ZrN (space group #194) by DFT-r2SCAN -> volume 12 Å3/atom [measured: ZrN (Fm-3m): volume = 11.99 Å³/atom (diffraction)]
Al2TeSe (space group R3m) by optB88-vdW -> Voigt–Reuss–Hill shear modulus 19.95 GPa, Young's modulus (Voigt–Reuss–Hill average) 49.84 GPa, C11 80.93 GPa, C12 23.52 GPa, C13 15.03 GPa
ordered CuMnAs0.5Sb0.5 (space group #11) by DFT-PBE -> volume 16 Å3/atom
ordered InGa0.5Al0.5O3 (space group #146), +4.5% biaxial strain in the (10-10) plane, other dimensions held by HSE03 -> calculated Eg (direct) 2.933 eV
Si6Ge3CSn2 (space group #8), -1.5% biaxial strain in the (001) plane by PET-MAD-S 1.6 (machine-learned potential) -> energy difference ΔE with respect to the unstrained lattice 4.840 meV per atom, mean in-plane normal stress in the tension-positive convention -2.451 GPa
YAlO3 (space group R32) by DFT-r2SCAN -> lowest ω_opt(Γ) (< 0 if imaginary) 124.5 cm-1
CsMn2P2 (space group #139), +0.8% biaxial strain in the (001) plane by DFT-PBEsol -> (001) out-of-plane strain -0.587 %
CaZrO2I2 (space group #99) by SevenNet-0+D3(BJ) (machine-learned potential) -> Voigt–Reuss–Hill shear modulus 23.83 GPa, Young's modulus (Voigt–Reuss–Hill average) 57.96 GPa, C11 126.5 GPa, C12 34.93 GPa, C13 11.94 GPa, C33 26.42 GPa
ordered Sn0.5Ge0.25Si0.25 (space group #156), +1.5% biaxial strain in the (0001) plane, other dimensions held by LAK -> energy difference ΔE with respect to the unstrained lattice 5.358 meV per atom, mean in-plane normal stress in the tension-positive convention 1.926 GPa
MgMnZnN3 (space group Cc), +2.4% biaxial strain in the (100) plane, other dimensions held by DFT-PBE -> magnetization M 0.3 μ_B/atom
ordered Hf0.2Zr0.8N (space group #87), -0.5% uniaxial strain along [001] by DFT (LDA) -> DOS near EF (about ±0.2 eV) 0.306 states/eV per atom, energy difference ΔE with respect to the unstrained lattice 0.581 meV per atom, σ (uniaxial, tension positive) -3.193 GPa
ordered NbSe1.5S0.5, 2D slab, +2.25% biaxial strain in its plane by DFT-r2SCAN -> workfunction 5.8 eV
Ag3NiF6 (space group #225) by DFT-r2SCAN -> largest local magnetic moment (spin contribution) 1.490 μ_B
ZrTi3N4 (space group Cmmm), -0.8% biaxial strain in the (001) plane by DFT-PBE -> volume 10 Å3/atom
Ga2AlBP4 (space group Pmm2) by HSE06@PBE -> calculated Eg (direct) 2.346 eV
SnBiSbS4 (space group #119) by TPSS -> calculated VBM–CBM gap 0.0 eV
ordered K0.5Li0.5TaO3 (space group #146) by optB88-vdW -> calculated VBM–CBM gap 2.8 eV
PtAgCu4 (space group #8) by DFT-PBEsol -> volume 13 Å3/atom
TaVSe5 (space group #107) by DFT-PBE (remark: doubtful: it includes the strain energy of another functional's geometry) -> ΔEf -0.2 eV/atom
ordered Sn0.25Si0.75O2 (space group #71) by rigid-ion Morse (force field) (remark: without LO-TO splitting) -> ω_max(Γ) 1051 cm-1
Sr2HfSnO6 (space group #83) by DFT-PBEsol -> reciprocal of the direction-averaged inverse hole effective mass 1.105 m₀, Voigt–Reuss–Hill shear modulus 96.43 GPa, Young's modulus (Voigt–Reuss–Hill average) 241.1 GPa, C11 260.1 GPa, C12 98.32 GPa
cadmoselite (CdSe) by WC -> calculated VBM–CBM gap 0.5 eV [measured: band gap = 1.7 eV (bulk)]
ordered Rb0.5K0.5DyS2 (space group #12), -2% biaxial strain in the (001) plane by DFT-PBE -> volume 26 Å3/atom
NaCl-type SnSe by optB88-vdW -> volume 29 Å3/atom [measured: volume = 27.27 Å³/atom (diffraction)]